r2SCAN gives tetragonal Au6 Mg1 Pd1 (space group No. 139) a volume of 17 Å³ per atom.
r2SCAN+SOC gives orthorhombic Pd4 Ta5 V1 (space group No. 65) a volume of 16 Å³ per atom.
r2SCAN+D4 gives monoclinic Cu2SiS3 (space group No. 9) a volume of 17 Å³ per atom.
r2SCAN+D4 predicts that hexagonal H1 I1 O1 Sr1 (space group No. 186) (-3% biaxial strain in the (0001) plane) has a volume of 22 Å³ per atom.
PET-MAD-S 1.6 (machine-learned potential) gives trigonal Mg1 S3 Sn2 (space group No. 164) a volume of 22 Å³ per atom.
PET-OMat-S (machine-learned potential) gives Fe2NiSn (space group F-43m) a volume of 14 Å³ per atom.
PBEsol predicts that Mg3ZnZr4Bi4 (space group I4mm) has a volume of 23 Å³ per atom.
r2SCAN predicts that trigonal C1 N4 Nb4 Ta1 (space group No. 156) has a volume of 11 Å³ per atom.
r2SCAN gives monoclinic As2 Be1 In2 P2 Sn1 (space group No. 5) (at 2 GPa) a volume of 23 Å³ per atom.
MS0 gives tetragonal Ag1 Au1 Ge1 Se4 Zn1 (space group No. 82) a volume of 25 Å³ per atom.
PBEsol+D3 gives trigonal Cl6 K1 Mg1 P1 (space group No. 149) a volume of 26 Å³ per atom.
WC gives hexagonal Cu2 Ni3 Y1 (space group No. 191) (+1.5% biaxial strain in the (0001) plane) a volume of 14 Å³ per atom.
r2SCAN gives tetragonal Au4 Pt1 Rh4 (space group No. 139) a volume of 16 Å³ per atom.
PBEsol predicts that trigonal Cd1 Mg2 O3 (space group No. 164) (+1.6% biaxial strain in the (10-10) plane) has a volume of 11 Å³ per atom.
PBEsol gives Cd2SiO4 (space group I-42d) a volume of 14 Å³ per atom.
r2SCAN predicts that trigonal In1 Na1 Se2 (space group No. 164) (-1% biaxial strain in the (0001) plane) has a volume of 24 Å³ per atom. In experiments on unstrained In1 Na1 Se2 (R-3m), the volume is 23.79 Å³/atom (diffraction).
PET-OMAD-S (machine-learned potential) gives marcasite-type FeSe2 (space group Pnnm) (+1% biaxial strain in the (010) plane) a volume of 16 Å³ per atom. Measurements on unstrained FeSe2 (Pnnm) find a volume of 16.51 Å³/atom (148 K, diffraction).
PBEsol gives Zr6ZnP2 (space group P-62m) a volume of 19 Å³ per atom.
PET-OMAD-S (machine-learned potential) gives Cd5S4Te (space group I-4m2) a volume of 26 Å³ per atom.
BEEF-vdW gives Li3SbSe3S (space group Cm) a volume of 25 Å³ per atom.
GAM gives tetragonal Al2 Mg1 Se4 (space group No. 121) a volume of 27 Å³ per atom.
TM predicts that orthorhombic Ca1 Mg1 S1 Se1 (space group No. 38) has a volume of 24 Å³ per atom.
MS-B86bl gives trigonal Ag1 S1 Se1 Y1 (space group No. 156) (+1% biaxial strain in the (0001) plane) a volume of 25 Å³ per atom.
LDA predicts that tetragonal Ga1 Mg1 Pt2 (space group No. 123) has a volume of 15 Å³ per atom.
MS-B86bl predicts that rhombohedral TlSbF6 (thallium(I) hexafluoroantimonate) (space group No. 148) has a volume of 20 Å³ per atom.
HSE06 gives tetragonal La1 Mn1 Si1 (space group No. 129) (remark: doubtful) a volume of 23 Å³ per atom.
PBEsol gives tetragonal Ga2 N4 Sn1 Zn1 (space group No. 82) a volume of 12 Å³ per atom.
LDA gives Ti2Al (space group P63/mmc) a volume of 16 Å³ per atom.
GFN1-xTB (tight binding) predicts that TiRu3O8 (space group Immm) has a volume of 10 Å³ per atom.
PBEsol predicts that KCuSe (space group Cmcm) has a volume of 33 Å³ per atom. As measured, KCuSe (P63/mmc) has a volume of 24.06 Å³/atom (diffraction).
SCAN+rVV10 predicts that trigonal Ba1 Li2 Mg1 O8 V2 (space group No. 147) has a volume of 12 Å³ per atom.
r2SCAN+D4 predicts that 3R-indium zinc sulfide has a volume of 23 Å³ per atom. Experimentally, it has a volume of 22.65 Å³/atom (diffraction).